Crystal	Space group	Case	Functional	Theoretical direct gap Eg,dir [eV]	experiment
Al5 As3 In1 Sb3	P3m1	biaxially strained by -1% in the (11-20) plane	r2SCAN meta-GGA	0.770	-
ordered Mg0.5Zn0.5O	Cmmm	-	r2SCAN0	4.813	Mg0.5Zn0.5O (alloy, P63mc): band gap = 4.5 eV (film)
ordered WS0.75Se1.25	P3m1	-	HISS	1.086	-
Ga1 In5 P6	P31m	-	r2SCANh	1.637	-
beta-Ga2O3	-	biaxially strained by +1% in the (001) plane	HSE06 hybrid DFT	4.059	unstrained Ga2O3 (β, C2/m): smallest direct gap = 4.9 eV (ARPES)
As1 La2 Nb1 O8	I-4m2	-	evGW@r2SCAN	7.880	-
Bi1 K1 S1 Se1	R3m	-	HSE06 hybrid DFT	2.306	-
ordered Hf0.5Zr0.5S2	P2/m	ε_[010] = -3%, uniaxial	CAM-B3LYP	4.176	-
chalcopyrite ZnSiAs2	-	under 1 GPa	GGA-PBEsol	1.004	ZnSiAs2 (chalcopyrite, I-42d) at ambient pressure: smallest direct gap = 2.13 eV (298 K)
KBiTe2	R3m	-	DFT-LDA	1.347	-
Rb2Li2CaZnSe4	C222	-	HSE06 hybrid DFT	3.331	-
LaTeO3F	P-1	+1% uniaxial strain along [100], other dimensions held	DFT-LDA	3.798	-